Sc6N2S (#12) by r2SCAN => bulk modulus 87 GPa
Sr3SbO6 (#148) by r2SCAN => occupation n_5s per Sb atom 0.7, centre of gravity of the occupied Sb 5s states with respect to the Fermi energy -6.84 eV, occupation n_5p per Sb atom 1.0, centre of gravity of the occupied Sb 5p states with respect to the Fermi energy -3.66 eV, occupation n_2p per O atom 5.1, centre of gravity of the occupied O 2p states with respect to the Fermi energy -1.47 eV
ilmenite-type ZnSiO3 (R-3) by r2SCAN => bandgap pressure coefficient αP 53.0 meV/GPa, calculated ∂Eg/∂(ln V) -11.1 eV, calculated hydrostatic deformation potential of the lowest direct gap (dE/d ln V) -11.3 eV, K 210 GPa; vs experiment: bulk modulus = 216 GPa (powder, static compression to 12 GPa)
LaNi2Zn3 (#191) by r2SCAN => NN Ni–Zn separation 2.52 Å, NN La–Ni separation 3.04 Å
ZnV2O4 (#1) by r²SCAN+U => stiffness matrix element C24 -14.3 GPa, stiffness matrix element C25 1.6 GPa, stiffness matrix element C26 2.2 GPa, stiffness matrix element C34 -0.3 GPa, stiffness matrix element C35 -1.4 GPa, stiffness matrix element C36 -1.1 GPa
sanmartinite (zinc tungsten oxide) by r2SCAN => ratio of bulk modulus to shear modulus 2.90, longitudinal sound velocity vL 5.44 km/s, shear-wave speed cs 2.64 km/s, average sound velocity 2.97 km/s, Debye temperature 398 K, minimal lattice thermal conductivity (k_min) 1.2 W/mK
C10H15NO3 (#4) by HSE06 => calculated smallest direct band-gap energy Eg,dir 6.17 eV, calculated band gap including spin-orbit coupling 6.17 eV
La5Ag4Au (#123) by r2SCAN => ε′(633 nm) -2.6, optical dielectric constant (imaginary part, 633 nm) 13